{"compound": "zinc blende magnesium selenide", "space_group": "F-43m, #216", "system": "at 1 GPa", "method": "AM05", "computed band gap [eV]": 2.73, "measured": "MgSe (zincblende, F-43m) at ambient pressure: band gap = 4.0 eV"}
{"compound": "KLi2As", "space_group": "Pmmn", "method": "r2SCAN meta-GGA", "volume [Å³ per atom]": 23.3}
{"compound": "Hf3ZrO8", "space_group": "P-4m2", "system": "-1.5% biaxial strain in the (100) plane", "method": "DFT (PBEsol)", "remark": "without LO-TO splitting", "highest zone-center phonon frequency [cm⁻¹]": 670}
{"compound": "ordered Al1.5Ga0.5CO", "space_group": "Fmm2, #42", "system": "-1.6% [010] uniaxial strain", "method": "SCAN+rVV10", "computed band gap [eV]": 1.19}
{"compound": "In2S2Se", "space_group": "I4_1md, #109", "method": "DFT (PBEsol)", "shear modulus (Hill average) [GPa]": 10.60, "Young's modulus (Hill average) [GPa]": 26.49, "elastic constant C11 [GPa]": 39.11, "elastic constant C12 [GPa]": 6.97, "elastic constant C13 [GPa]": 8.50, "elastic constant C33 [GPa]": 33.05}
{"compound": "Rb4Li2BiSb", "space_group": "Amm2", "system": "+3% uniaxial strain along [001], other dimensions held", "method": "DFT (PBEsol)", "lowest optical phonon at the zone centre (negative if imaginary) [cm⁻¹]": 41.45}
{"compound": "HfAgCu", "space_group": "P4/nmm", "method": "r2SCAN meta-GGA", "density [g/cm³]": 11.62, "mean distance to the nearest neighbour [Å]": 2.696, "lattice constant a [Å]": 3.389, "lattice constant c [Å]": 8.705, "mean distance from the Ag site to its 10 nearest neighbours [Å]": 2.880}
{"compound": "scheelite-type scandium orthovanadate", "system": "(001)-plane biaxial strain: +0.75%", "method": "r2SCAN+D3(BJ)", "energy relative to the unstrained cell [meV/atom]": 1.288, "mean in-plane stress, positive in tension [GPa]": 2.637}
{"compound": "InBY4Sb6", "space_group": "Cm, #8", "method": "HISS", "density of states within about 0.4 eV of the Fermi level [states/eV per atom]": 0.104}
{"compound": "niobium metal (Nb)", "space_group": "Fddd, #70", "system": "at 9 GPa", "method": "HSE06 hybrid DFT", "volume [Å³ per atom]": 17.3, "measured": "Nb (Im-3m) at ambient pressure: volume = 18.56 Å³/atom (diffraction)"}
{"compound": "BeCu2Br4", "space_group": "I-42m", "method": "DFT-LDA", "volume [Å³ per atom]": 21.9}
{"compound": "ordered SnS1.75Te0.25", "space_group": "R3m, #160", "method": "PET-OMat-S (machine-learned potential)", "elastic constant C44 [GPa]": 20.60, "Poisson's ratio (Hill average)": 0.228, "longitudinal speed of sound in a polycrystal [km/s]": 3.857, "transverse speed of sound in a polycrystal [km/s]": 2.291, "elastic Debye temperature [K]": 256.5}
{"compound": "WAlSe4", "space_group": "C2/m", "method": "r2SCAN0", "remark": "doubtful", "computed band gap [eV]": 0.66}
{"compound": "RhPt2Zn", "space_group": "Cmmm, #65", "system": "(001) plane strained biaxially by -4.5%, remaining dimensions unchanged", "method": "r2SCAN meta-GGA", "lowest optical phonon at the zone centre (negative if imaginary) [cm⁻¹]": 77.85}
{"compound": "AgSn5", "space_group": "Cmmm", "method": "r2SCAN meta-GGA", "lowest optical phonon at the zone centre (negative if imaginary) [cm⁻¹]": -27.06}
{"compound": "SrLa2SnO6", "space_group": "R3, #146", "method": "r2SCAN meta-GGA", "lowest optical phonon at the zone centre (negative if imaginary) [cm⁻¹]": 106.2, "mean electronic relative permittivity": 4.010, "long-wavelength refractive index (mean over directions)": 2.002, "birefringence (extraordinary less ordinary index)": -0.065}
{"compound": "copper germanium sulphide (Cu2GeS3)", "space_group": "Imm2, #44", "method": "DFT-LDA", "remark": "doubtful: it includes the strain energy of another functional's geometry", "energy relative to the Cmc21 structure [meV/atom]": -8.680}
{"compound": "ZnAl2SeS3", "space_group": "Cm, #8", "method": "r2SCAN meta-GGA", "mean distance from Se to its 3 nearest neighbours [Å]": 2.410, "mean distance from S to its 3 nearest neighbours [Å]": 2.298}
{"compound": "FeGa", "space_group": "Cmcm, #63", "method": "PBEsol+SOC", "remark": "not the ground state", "density of states within about 0.2 eV of the Fermi level [states/eV per atom]": 0.910, "largest spin moment on one atom [μB]": 2.016, "largest orbital moment on one atom, in size [μB]": 0.075}
{"compound": "LaZn2HgSi", "space_group": "I4mm, #107", "method": "r2SCAN meta-GGA", "computed band gap [eV]": 0.00}
{"compound": "AlB2N3", "space_group": "Cmc2_1, #36", "system": "(001)-plane biaxial strain: +2%", "method": "TASK", "computed band gap [eV]": 5.64}
{"compound": "CsRbTe", "space_group": "P4/nmm, #129", "method": "DFT (PBEsol)", "lowest optical phonon at the zone centre (negative if imaginary) [cm⁻¹]": 40.53, "mean electronic relative permittivity": 3.598, "long-wavelength refractive index (mean over directions)": 1.897, "birefringence (extraordinary less ordinary index)": 0.003}
{"compound": "BaAg2GeSSe3", "space_group": "P1, #1", "system": "-2% [100] uniaxial strain", "method": "CAM-B3LYP", "computed band gap [eV]": 3.75}
{"compound": "CdZn2Te3", "space_group": "Cc, #9", "system": "(001)-plane biaxial strain: -0.75%", "method": "SevenNet-l3i5+D3(BJ) (machine-learned potential)", "energy relative to the unstrained cell [meV/atom]": 0.921, "mean in-plane stress, positive in tension [GPa]": -0.654}